{"compound": "B₂NP", "space_group": "P3m1, No. 156", "system": "+2% (10-10) biaxial strain", "method": "PET-OMAD-S (machine-learned potential)", "lowest q = 0 optical phonon frequency ν_opt (minus sign if imaginary) [1/cm]": 261.5}
{"compound": "In4GaP4Bi", "space_group": "Imm2", "method": "PET-MAD-S 1.6 (machine-learned potential)", "V/N [Å^3/atom]": 26.7}
{"compound": "niobium arsenide", "space_group": "I4₁md, No. 109", "system": "-1.2% (100) biaxial strain", "method": "r2SCAN", "calculated band gap [eV]": 0.00, "expt.": "unstrained NbAs (I41md): band gap 0 eV (a metal, no gap)"}
{"compound": "Sc₃In₂N₅", "space_group": "I4/mmm, No. 139", "method": "PBEsol", "bulk modulus B_0 [GPa]": 197}
{"compound": "VWRhNi", "space_group": "Pmmm, No. 47", "system": "lattice fixed to that of VWRhPt", "method": "r2SCAN", "magnetic moment [μB/atom]": 0.00}
{"compound": "Pt₅Ag₃", "space_group": "Cmmm, No. 65", "method": "MVS", "DOS near E_F (about ±0.2 eV) [states/eV per atom]": 0.691}
{"compound": "Ba2GeO4", "space_group": "Pnma", "method": "r2SCAN", "highest zone-center phonon frequency of the computed cell [1/cm]": 769.0}
{"compound": "CrAu₃", "space_group": "Pm-3m, No. 221", "method": "r2SCAN", "remark": "without LO-TO splitting", "highest Γ-point phonon frequency [1/cm]": 177}
{"compound": "corundum-type gallium(III) oxide", "system": "+4.5% uniaxial deformation along [1-100], cell otherwise fixed", "method": "RS-DDH", "calculated band gap [eV]": 4.68, "expt.": "unstrained Ga2O3 (α, corundum, R-3c): band gap 5.1 eV"}
{"compound": "LiLuTe₂", "space_group": "R-3m, No. 166", "method": "r²SCAN-L", "CBM effective mass [m_e]": 0.41}
{"compound": "TiAlC", "space_group": "P4/nmm, No. 129", "method": "PET-MAD-S 1.6 (machine-learned potential)", "ΔH_f [eV/atom]": -0.64}
{"compound": "K2Cd2OSe2", "space_group": "C2/m", "system": "+3% biaxial strain in the (010) plane", "method": "HSE06", "calculated band gap [eV]": 2.07}
{"compound": "GaAlS₂Se", "space_group": "Cm, No. 8", "system": "+1% (100) biaxial strain", "method": "rVV10", "lowest q = 0 optical phonon frequency ν_opt (minus sign if imaginary) [1/cm]": 87.94}
{"compound": "Bi₂Te₅", "space_group": "C2/m, No. 12", "method": "optB86b-vdW", "remark": "doubtful: it includes the strain energy of another functional's geometry", "ΔH_f [eV/atom]": -0.01}
{"compound": "Ti₃RuRh₂", "space_group": "P4/mmm, No. 123", "method": "r²SCAN+rVV10", "calculated band gap [eV]": 0.00}
{"compound": "Nb₃Ni", "space_group": "Pm-3n, No. 223", "method": "r2SCAN", "V/N [Å^3/atom]": 16.3}
{"compound": "Ti₃Mo₃Ge₂Si", "space_group": "P-62m, No. 189", "system": "under uniaxial strain of -1% in the [0001] direction", "method": "LDA", "DOS near E_F (about ±0.2 eV) [states/eV per atom]": 0.815}
{"compound": "Y₃Si₂", "space_group": "P4/mbm, No. 127", "method": "r2SCAN", "mass density [g cm⁻³]": 4.495, "average distance from each atom to its closest neighbor [Å]": 2.811, "unit-cell parameter a [Å]": 7.496, "unit cell dimension c [Å]": 4.245, "mean first-shell distance ⟨R⟩ for the Y site [Å]": 3.057}
{"compound": "Mn₅Cu", "space_group": "Cmmm, No. 65", "method": "PBEsol", "remark": "doubtful", "mass density [g cm⁻³]": 8.646, "average distance from each atom to its closest neighbor [Å]": 2.471, "unit-cell parameter a [Å]": 3.534, "unit cell dimension b [Å]": 10.58, "unit cell dimension c [Å]": 3.474, "mean distance between the copper site and the 12 closest atoms [Å]": 2.486}
{"compound": "InGa2AlPN3", "space_group": "Pmm2", "method": "PBEsol", "V/N [Å^3/atom]": 14.1}
{"compound": "Mg₂In₃AlO₈", "space_group": "R-3m, No. 166", "method": "PBE0", "calculated band gap [eV]": 4.49}
{"compound": "lithium orthoniobate", "space_group": "Imm2, No. 44", "method": "r2SCAN", "CBM effective mass [m_e]": 0.70}
{"compound": "pyroxene-type BiGaO₃", "method": "HSE06", "calculated band gap [eV]": 3.11}
{"compound": "NbRu₂In", "space_group": "Fm-3m, No. 225", "system": "lattice fixed to that of HfRu₂In", "method": "rev-vdW-DF2", "DOS near E_F (about ±0.2 eV) [states/eV per atom]": 0.129}
{"compound": "Cd3ZnO4", "space_group": "Cmmm", "method": "r2SCAN", "remark": "doubtful: the gap is so narrow that the bands may be crossed or inverted", "calculated band gap [eV]": 0.05, "expt.": "Cd3ZnO4 (alloy, Fm-3m): optical gap 2.8 eV"}
{"compound": "Ti₄TaCo₃", "space_group": "P4/mmm, No. 123", "method": "BLYP", "DOS near E_F (about ±0.2 eV) [states/eV per atom]": 1.046}
{"compound": "Be₂ZnCdTe₄", "space_group": "Pm, No. 6", "method": "r2SCAN", "calculated lowest direct bandgap [eV]": 2.115}
{"compound": "2H delafossite AuAlO₂", "method": "r²SCAN-L", "V/N [Å^3/atom]": 11.3}
{"compound": "Nb2WMo", "space_group": "Fm-3m", "method": "SevenNet-0 (machine-learned potential)", "arithmetic mean of the Voigt and Reuss shear moduli [GPa]": 37.30, "polycrystalline Young's modulus (Hill) [GPa]": 106.3, "single-crystal elastic constant C11 [GPa]": 292.4, "single-crystal elastic constant C12 [GPa]": 208.1, "single-crystal elastic constant C44 [GPa]": 34.37, "Poisson's ratio (Voigt–Reuss–Hill average)": 0.425}
{"compound": "wurtzite-derived Mg₂PN₃", "system": "under uniaxial strain of +0.5% in the [001] direction", "method": "PBEsol", "static dielectric constant ε_0": 9.7}
{"compound": "HfSH2", "space_group": "Pmn21", "method": "HSE06", "calculated band gap [eV]": 0.67}
{"compound": "CaLaPdAu", "space_group": "Amm2, No. 38", "method": "OFR2", "remark": "doubtful: it includes the strain energy of another functional's geometry", "ΔH_f [eV/atom]": -0.80}